DFT results

ordered Ta5Ge2.5Si0.5 (F222), point defect V_Ge× (10-fold site), 32-atom supercell / HSE06 hybrid DFT / density of states N(E) averaged over approximately E_F ± 0.4 eV: 0.250 states/eV per atom
LaNa2Te4Y (P2/m) / PET-OMat-S (machine-learned potential) / mean atomic volume: 33.7 Å³/atom
Ag3Cu4Pt (Pmm2), point defect Pd_Cu (site 1 of 4), Pd doping level: 25% / DFT (PBEsol) / density of states N(E) averaged over approximately E_F ± 0.4 eV: 0.392 states/eV per atom
AuCsSSe2 (C2/c), (001) surface, slab thickness = 10.6 Å / DFT (PBEsol) / surface energy γ: 0.12 J m-2
La2Lu2Co2Sn5 (Cm) / DFT-LDA (remark: doubtful: it includes the strain energy of another functional's geometry) / mixing energy relative to Lu4Co2Sn5 and La4Co2Sn5 in the C2/m structure: 23.78 meV atom⁻¹
PtNi2CuAl4 (P4mm), (110) surface, 6.2 Å film / r2SCAN meta-GGA (remark: doubtful) / density of states N(E) averaged over approximately E_F ± 0.2 eV: 0.459 states/eV per atom
PtTe2 (P-3m1), point defect Ca_Pt, site fraction 1/18 / DFT (PBEsol) (remark: doubtful: it relaxed to a cell whose proportions differ from the given one's by over 8%) / density of states N(E) averaged over approximately E_F ± 0.4 eV: 0.369 states/eV per atom
As4Co3IrTi4 (P-43m) / SevenNet-l3i5+D3(BJ) (machine-learned potential) / polycrystalline shear wave velocity: 2.336 km s⁻¹ / θ_D^el: 315.8 K
AlCFeLa2 (P4/mmm) / r2SCAN meta-GGA / magnetic moment: 0.26 μB per atom
LaN2OTa (Pmc21), (110) surface, slab thickness = 9.9 Å / r²SCAN+D3(BJ) / electron affinity: 3.53 eV
Ag2Co2Cu, (001) slab, film thickness ~11 Å, plane indexed on the ordered lattice, Ni replacing the outermost Ag atoms / DFT (PBEsol) / average nearest-neighbor distance: 2.406 Å / geometric thickness (center to center of the outermost atoms): 8.580 Å / substituent–host NN distance in the slab: 2.364 Å
Cu3LiTe4Zr (P-43m) / DFT (PBEsol) / median ħω of optical transitions: 3.695 eV
CZr2 (R-3m), (11-20) surface, slab thickness = 8.3 Å / HSE06 hybrid DFT / theoretical E_g: 0.00 eV
In3B2PAs4 (Imm2) / HSE06 hybrid DFT (remark: doubtful: it includes the strain energy of another functional's geometry) / ΔE_f: 0.07 eV atom⁻¹
hexagonal Fe3Sn / r2SCAN meta-GGA / density of states N(E) averaged over approximately E_F ± 0.4 eV: 0.542 states/eV per atom / degree of spin polarisation around E_F: -31.29 % / max. atomic spin moment m_s: 2.794 μ_B [measured: ordered moment = 2.27 μB (single crystal, for Fe, 2 K, SQUID saturation magnetisation per Fe)]
TaSiTe (P4/nmm), neutral Si vacancy, 24-atom cell, from the pure elements / r2SCAN meta-GGA (remark: doubtful: it includes the strain energy of another functional's geometry) / defect formation enthalpy ΔH_f: 2.75 eV
PS4Sc, point defect Pb_Sc in a sheet, site fraction 1/6 / HSE06 hybrid DFT / theoretical largest spacing between adjacent energy levels near the Fermi level: 2.116 eV / theoretical HOMO-LUMO energy gap ΔE_HL: 0.668 eV / total magnetic moment per cell: 1 μ_B / max. atomic spin moment m_s: 0.145 μ_B
InAlBP3 (Imm2), (010) surface, 7.4 Å film / r2SCAN meta-GGA / electron affinity: 4.72 eV
C2Hf3N2Zr (C2/m), (010) surface, slab thickness = 8.1 Å / r2SCAN meta-GGA / density of states N(E) averaged over approximately E_F ± 0.2 eV: 0.311 states/eV per atom
MoNb2Si2 (P4/mbm), point defect W_Mo, site fraction 1/6 / r2SCAN meta-GGA / density of states N(E) averaged over approximately E_F ± 0.4 eV: 0.575 states/eV per atom
Rh5Ta4, (100) slab, around 8 Å thick, {110} surface in the parent cubic setting, substitutional Cu on the outermost Rh sites / HSE06 hybrid DFT / density of states N(E) averaged over approximately E_F ± 0.2 eV: 0.470 states/eV per atom
GeNb3Si2Ti3, (10-10) slab, film thickness ~12 Å, plane indexed on the ordered lattice, Sn replacing the outermost Si atoms / r2SCAN meta-GGA / density of states N(E) averaged over approximately E_F ± 0.2 eV: 0.684 states/eV per atom
MgCdZn2Te4 (P3m1), (11-20) surface, 11.0 Å film / DFT-LDA / E_vac − E_VBM: 5.63 eV
MgTe7Zn6 (R3m), point defect V_Zn× (site 5 of 6), 42 atoms per supercell, pure elements as reference / PET-MAD-S 1.6+D3(BJ) (machine-learned potential) / defect formation enthalpy ΔH_f: 2.53 eV